Computed values

| Formula | Symmetry | Case | Method | Remark | Result | measured |
|---|---|---|---|---|---|---|
| CdZn4SSe4 | Imm2 | - | PBEsol+D3 | - | volume 22.6 Å³/atom | - |
| GeTi2O4 | Fd-3m | - | DFT-PBE | - | net magnetic moment 0.23 μB/atom | - |
| MgCd2S2Se | P3m1 | - | DFT (LDA) | - | lowest optical phonon at the zone centre (negative if imaginary) 33.55 cm⁻¹ | - |
| ordered Cd₀.₃₇₅Hg₀.₃₇₅Zn₀.₂₅Se | Cmm2 | under biaxial strain of +1.6% in the (001) plane | DFT-r2SCAN | - | theoretical band gap 0.41 eV | - |
| CdZn₅O₆ | P-4m2 | at the lattice parameters of MgZn₅O₆ | DFT-PBE | - | mean electron effective mass 0.09 m_e | - |
| B₆N₃AsP₂ | Cm | under biaxial strain of +2% in the (001) plane | MACE-MPA-0 (machine-learned potential) | - | energy relative to the unstrained cell 9.572 meV/atom; mean in-plane stress, positive in tension 8.221 GPa | - |
| lithium bismuthate | R-3c | - | DFT-PBE | - | theoretical smallest direct gap 0.676 eV | LiBiO3 (Pccn): band gap = 1.63 eV |
| Ta₃VO₁₀ | Amm2 | - | DFT-PBEsol | doubtful: the cell's symmetry or starting geometry may have kept it from a lower structure | mean electron effective mass 1.27 m_e | - |
| Zr₂TiMoSe₈ | P2/m | - | SCAN | - | theoretical band gap 0.00 eV | - |
| W₂Rh₃Co₃ | Amm2 | - | DFT-PBEsol | - | volume 12.7 Å³/atom | - |
| Ti3Ru5RhAl3 | P4mm | - | PET-OMat-S (machine-learned potential) | - | bulk modulus 197 GPa | - |
| NaCuClI | P4/mmm | - | PET-MAD-S 1.6 (machine-learned potential) | - | volume 23.9 Å³/atom | - |
| B1 cesium hydride | - | - | DFT-PBEsol | - | mean electronic relative permittivity 3.296; long-wavelength refractive index (mean over directions) 1.816; birefringence (extraordinary less ordinary index) 0.000 | refractive index = 1.28 (at 589 nm) |
| Cd₃SeTe₂ | Imm2 | under biaxial strain of +0.75% in the (010) plane | DFT-r2SCAN | - | hole mass (harmonic mean over directions) 0.218 m_e; energy relative to the unstrained cell 0.637 meV/atom; mean in-plane stress, positive in tension 0.519 GPa | - |
| AgCu₂Al₂ | R3m | - | PET-OMat-S (machine-learned potential) | - | volume 14.6 Å³/atom | - |
| Fe2AlB2 | Cmmm | - | LDA (VWN) | - | density of states within about 0.2 eV of the Fermi level 0.546 states/eV per atom; spin polarisation near the Fermi level -10.00 %; largest spin moment on one atom 1.239 μB | ordered moment = 1 μB (orthorhombic AlFe2B2 type, powder, for Fe, magnetometry) |